DFT results

* PtHfSi (Pnma), biaxially strained by +3.6% in the (001) plane: DFT (PBEsol) a-axis length 6.760 Å, b lattice parameter 4.004 Å, lattice parameter c 7.315 Å, theoretical density 13.47 g/cm^3, mean NN distance 2.546 Å, shortest Hf–X distance (X in the first shell) 2.734 Å; vs measured: PtHfSi (Pnma): a = 6.544, b = 3.88, c = 7.5 Å (X-ray diffraction, on the paper's own axes)
* zinc blende gallium phosphide (F-43m): DFT (PBEsol) a-axis length 5.438 Å, theoretical density 4.159 g/cm^3, mean NN distance 2.355 Å; vs measured: a = 5.451 Å (cubic, 300 K), density = 4.13 g/cm³ (theoretical density)
* In2PAs (Cm): DFT (PBEsol) a-axis length 21.98 Å, b lattice parameter 4.234 Å, lattice parameter c 7.325 Å, theoretical density 5.199 g/cm^3, mean NN distance 2.569 Å, conventional unit-cell parameter β 109.4 °
* PbAu2 (Fd-3m): r2SCAN meta-GGA a-axis length 8.047 Å, theoretical density 15.32 g/cm^3, mean NN distance 3.009 Å, shortest Au–X distance (X in the first shell) 2.845 Å, maximum first-shell bond length around gold 2.845 Å; vs measured: a = 7.92 Å (fcc)
* TaVMoSi6 (P2): DFT (PBE) a-axis length 4.672 Å, b lattice parameter 6.487 Å, lattice parameter c 4.681 Å, theoretical density 6.674 g/cm^3, mean NN distance 2.519 Å, conventional unit-cell parameter β 119.5 °
* tetragonal zirconium oxysulfide, biaxially strained by -3.6% in the (110) plane: r2SCAN meta-GGA a-axis length 3.590 Å, lattice parameter c 6.147 Å, theoretical density 5.851 g/cm^3, mean NN distance 2.326 Å, shortest S–X distance (X in the first shell) 2.642 Å, maximum first-shell bond length around sulfur 3.054 Å; vs measured: unstrained ZrOS (cubic, P213): density = 4.87 g/cm³
* Sn2CTe6 (C222), pressure: 2 GPa: DFT (PBE) a-axis length 6.617 Å, b lattice parameter 14.29 Å, lattice parameter c 7.735 Å, theoretical density 4.610 g/cm^3, mean NN distance 2.466 Å, shortest Te–X distance (X in the first shell) 2.193 Å
* Sn3Si5 (Cmm2), -1% uniaxial strain parallel to [100]: DFT (PBEsol) a-axis length 8.104 Å, b lattice parameter 8.283 Å, lattice parameter c 5.898 Å, theoretical density 4.166 g/cm^3, mean NN distance 2.467 Å, shortest Si–X distance (X in the first shell) 2.404 Å
* BiNaCs2I6 (I4/mmm): r2SCAN meta-GGA a-axis length 8.757 Å, lattice parameter c 12.34 Å, theoretical density 4.419 g/cm^3, mean NN distance 3.330 Å
* rutile titanium dioxide (P42/mnm), biaxially strained by -1.5% in the (001) plane: DFT (PBEsol) a-axis length 4.529 Å, lattice parameter c 2.978 Å, theoretical density 4.342 g/cm^3, mean NN distance 1.947 Å, shortest O–X distance (X in the first shell) 1.947 Å, maximum first-shell bond length around oxygen 1.948 Å; vs measured: unstrained TiO2 (rutile, P42/mnm): a = 4.596, c = 2.96 Å (powder, 295 K, Guinier X-ray diffraction), density = 4.26 g/cm³ (specific gravity)
* GaAl3AsSb3 (Cm): DFT (PBEsol) a-axis length 14.15 Å, b lattice parameter 4.273 Å, lattice parameter c 7.392 Å, theoretical density 4.461 g/cm^3, mean NN distance 2.566 Å, conventional unit-cell parameter β 100.1 °
* Mo4SSe7 (Cm), -0.8% uniaxial strain parallel to [010]: PBE+D3(BJ) a-axis length 25.98 Å, b lattice parameter 3.235 Å, lattice parameter c 5.656 Å, theoretical density 6.933 g/cm^3, mean NN distance 2.493 Å, shortest S–X distance (X in the first shell) 2.404 Å